Simulation summary

MoVSe2Te2 (P3m1)
functional: GGA-PBEsol
remark: doubtful: it includes the strain energy of another functional's geometry
energy of formation: -0.4 eV per atom

monoclinic HfZrS4 (hafnium zirconium sulfide) (P2/m)
functional: r2SCAN+D3(BJ)
computed band gap: 1.2 eV

tetragonal Pb2HfO4 (lead hafnium oxide) (P42/mbc)
functional: MACE-MPA-0 (machine-learned potential)
bulk modulus: 51 GPa

Ta4MoC4 (I4/m)
functional: HSE06 hybrid DFT
density of states within about 0.2 eV of the Fermi level: 0.182 states/eV per atom
shear modulus (Hill average): 211.7 GPa
Young's modulus (Hill average): 516.1 GPa
elastic constant C11: 610.2 GPa
elastic constant C12: 179.4 GPa
elastic constant C13: 111.9 GPa

rhombohedral SnPb4STe4 (R-3m)
functional: HSE06 hybrid DFT
volume: 32 Å³ per atom

Sr4CaS5 (I4/mmm)
functional: PET-MAD-S 1.6 (machine-learned potential)
energy of formation: -2.5 eV per atom

monoclinic WO3 (P21/c), +3% uniaxial strain along [010]
functional: r2SCAN meta-GGA
remark: doubtful: the cells may differ in a second way, such as a distortion that only some of them made, so their differences needn't come from the stated change
lowest optical phonon at the zone centre (negative if imaginary): 38.19 cm⁻¹

orthorhombic GeS (Pnma), +3% shear strain between [010] and [100]
functional: DD-RSH-CAM
computed smallest direct gap: 1.773 eV
measured: unstrained GeS (Pnma): smallest direct gap = 1.59 eV (single crystal, 295 K, photoreflectance)

trigonal YTlSnI6 (yttrium thallium tin iodide) (P312)
functional: PET-OMat-S (machine-learned potential)
energy of formation: -1.1 eV per atom

Cd2Sc2O5 (R3m)
functional: MACE-MPA-0 (machine-learned potential)
bulk modulus: 124 GPa

orthorhombic P4Se3O4 (Amm2)
functional: HSE06 hybrid DFT
remark: doubtful: it relaxed to a cell whose proportions differ from the given one's by over 8%
energy of formation: -0.5 eV per atom

cubic La2InSi (lanthanum indium silicide) (Fm-3m), on the lattice of La2InGa
functional: DFT-LDA
density of states within about 0.2 eV of the Fermi level: 0.890 states/eV per atom
mean Fermi velocity: 4.009 10⁵ m/s

In2Al2N3P (Cm)
functional: DFT-LDA
computed band gap: 0.0 eV

Ba4N2ClI (R-3m)
functional: r2SCAN meta-GGA
lowest optical phonon at the zone centre (negative if imaginary): 29.71 cm⁻¹
mean lattice thermal conductivity at 300 K: 1.101 W/(m K)
lattice thermal conductivity across the c axis at 300 K: 1.313 W/(m K)
lattice thermal conductivity along the c axis at 300 K: 0.677 W/(m K)
mean lattice thermal conductivity at 300 K with a single isotope of each element: 1.102 W/(m K)

cubic TaMo3 intermetallic (Fm-3m)
functional: MS0
energy of formation: -0.1 eV per atom

monoclinic VMo2 intermetallic (C2/m)
functional: SevenNet-0 (machine-learned potential)
volume: 15 Å³ per atom

tetragonal MnRb2Cl5Br (I4mm)
functional: TASK
largest spin moment on one atom: 3.366 μB

orthorhombic CaSrGaSi (calcium strontium gallium silicide) (Amm2)
functional: r2SCAN meta-GGA
remark: doubtful
mean Fermi velocity: 4.075 10⁵ m/s

PtV2S4Se2 (C2/m)
functional: r2SCAN+D3(BJ)
remark: without LO-TO splitting
top optical phonon: 412 cm⁻¹

tetragonal RuRhPt4Al6 intermetallic (I4/mmm)
functional: HISS
density of states within about 0.4 eV of the Fermi level: 0.193 states/eV per atom

trigonal Al5InP4Sb2 (P3m1)
functional: r2SCAN meta-GGA
remark: without LO-TO splitting
top optical phonon: 451 cm⁻¹

CaGa3Ge (Cm)
functional: r2SCAN meta-GGA
energy of formation: -0.3 eV per atom

tetragonal Zn4S3Te (I-42m)
functional: GGA-PBEsol
mean electronic relative permittivity: 6.933
long-wavelength refractive index (mean over directions): 2.633
birefringence (extraordinary less ordinary index): 0.016

tetragonal CaZn3Al intermetallic (I4mm)
functional: r2SCAN meta-GGA
resistivity times mean free path, ρλ (along c): 10.31 10⁻¹⁶ Ω m²

orthorhombic Zr3Ti3Te4 (zirconium titanium telluride) (Amm2)
functional: BEEF-vdW
volume: 25 Å³ per atom

tetragonal Lu2MgSiO6 (I4/m)
functional: HSE06 hybrid DFT
computed band gap: 5.6 eV

tetragonal Ti2Hg intermetallic (I4/mmm)
functional: OFR2
computed band gap: 0.0 eV

tetragonal CuAu2SbSe4 (I-42m), at 1 GPa
functional: HSE06 hybrid DFT
volume: 25 Å³ per atom

tetragonal Ba2PtH4 (barium platinum hydride) (I4/mmm), on the lattice of Sr2PtH4
functional: r2SCAN meta-GGA
lowest optical phonon at the zone centre (negative if imaginary): 82.27 cm⁻¹

tetragonal NaAg2AsSe4 (I-4), on the lattice of Ag2CuAsSe4
functional: r2SCAN meta-GGA
lowest optical phonon at the zone centre (negative if imaginary): -46.68 cm⁻¹

monoclinic NaCsGe2F6 (Pm)
functional: HSE06 hybrid DFT
mean distance from the Na site to its 9 nearest neighbours: 2.946 Å

tetragonal Li4SSe (P4/mmm)
functional: HSE06 hybrid DFT
computed smallest direct gap: 4.019 eV